{"formula": "Al1 B1 N2", "sg": "#160", "xc": "DFT-HSE06", "calculated smallest direct gap [eV]": 5.320}
{"formula": "S1 Se1 W1", "sg": "#160", "case": "two-dimensional (2D) nanosheet, 2-layer", "xc": "DFT-PBE", "calculated smallest direct gap [eV]": 1.292, "experiment": "S1 Se1 W1 (alloy, P63/mmc): optical gap = 1.77 eV (1 layer, micro-photoluminescence peak)"}